When Lu2Mn3NiSi4 [C222] is calculated with v2-sregTM, the DOS within ~0.2 eV of EF is 0.452 states/eV per atom, the spin polarization P close to the Fermi level is -2.50 % and the maximum site-projected spin moment is 1.952 μB.
We ran r2SCAN on Lu3O4Br [P4/mmm] and found that its E_form is -3.44 eV atom⁻¹.
When HfV2AlIn3 [Fmm2] is calculated with LAK, the DOS within ~0.4 eV of EF is 0.536 states/eV per atom.
We ran LDA on In5GaSe6 [Cm] and found that its electron band mass is 0.13 m₀.
We ran LAK on AlB3P2As2 [Cmm2] (at the lattice parameters of AlB3P2Sb2) and found that its calculated energy band gap is 1.22 eV.
When LiGaTe2 [I4/mcm] is calculated with BEEF-vdW, the average volume per atom is 27.9 Å³/atom.
We ran PBEsol on AuCuF6 [R-3] (remark: without LO-TO splitting) and found that its ω_max(Γ) is 546 1/cm.
When Hf3Zr [Pm-3m] is calculated with LDA, the DOS within ~0.2 eV of EF is 1.412 states/eV per atom and the avg. Fermi velocity vF is 4.408 10⁵ m/s.
We ran PET-MAD-S 1.6 (machine-learned potential) on CaZnPH [R-3m] and found that its E_form is -0.83 eV atom⁻¹.
We ran HSEsol on delafossite YCuO2 [R-3m] ([11-20], [1-100] shear strain component = +4.5%) and found that its calculated Eg^dir is 3.990 eV.
We ran HSE06 on Pb3SnSTe3 [R3m] (uniaxial strain ε = -1% along [0001]) (remark: without LO-TO splitting) and found that its ω_max(Γ) is 184 1/cm.
When LaCuTe2 [P-421m] is calculated with r2SCAN, the ρ_calc is 5.851 g cm⁻³, the ⟨dNN⟩ is 2.857 Å, the cell parameter a is 7.138 Å, the c lattice constant is 5.099 Å and the mean distance d_avg of the 10 nearest atoms from the La site is 3.463 Å.
We ran HSE06 on Y5GaN6 [P2/m] and found that its electron band mass is 0.27 m₀.
We ran HSE06 on chalcopyrite CuGaTe2 (uniaxial strain ε = +2% along [100]) (remark: without LO-TO splitting) and found that its ω_max(Γ) is 208 1/cm.
When Ga3Al3Te2SeS3 [P31m] is calculated with rVV10, the E_form is -0.66 eV atom⁻¹.
We ran r2SCAN on Ba2PbO4 [Pbam] and found that its average volume per atom is 17.9 Å³/atom. When Ba2PbO4 (I4/mmm) is measured, the volume is 17.53 Å³/atom (diffraction).